MgGeN2 (R-3m), -1% biaxial strain in the (10-10) plane by DFT-r2SCAN -> lattice parameter c 14.71 Å, mass density 5.606 g/cm3, mean NN distance 2.057 Å, minimum first-shell coordination distance d_min of Mg 2.169 Å, longest Mg bond length in the first coordination shell 2.186 Å, perpendicular strain ε⊥ along the (10-10) normal 0.425 %; vs expt.: unstrained MgGeN2 (Pna21): density = 4.41 g/cm³ (X-ray density, X-ray powder diffraction)
CuTiHf (I4mm), uniaxial strain ∥ [100]: -1.5% by DFT-r2SCAN -> lattice parameter c 10.90 Å, mass density 9.577 g/cm3, mean NN distance 2.722 Å, minimum first-shell coordination distance d_min of Ti 2.652 Å, longest Ti bond length in the first coordination shell 3.447 Å, mean transverse normal strain 0.480 %
BeO (P42/mnm), +1.5% uniaxial strain along [100] by DFT-r2SCAN -> lattice parameter c 2.677 Å, mass density 2.899 g/cm3, mean NN distance 1.617 Å, minimum first-shell coordination distance d_min of Be 1.617 Å, longest Be bond length in the first coordination shell 1.680 Å, mean transverse normal strain -0.369 %; vs expt.: unstrained BeO (beta, tetragonal, P42/mnm): density = 2.69 g/cm³; unstrained BeO (β, P42/mnm): a = 4.75, c = 2.74 Å
L10 PtV, biaxial ε∥ = +3%, (100) plane by DFT-r2SCAN -> lattice parameter c 4.003 Å, mass density 13.90 g/cm3, mean NN distance 2.656 Å, minimum first-shell coordination distance d_min of Pt 2.656 Å, longest Pt bond length in the first coordination shell 2.771 Å, perpendicular strain ε⊥ along the (100) normal -1.051 %; vs expt.: unstrained PtV (P4/mmm): a = 2.694, c = 3.88 Å (diffraction)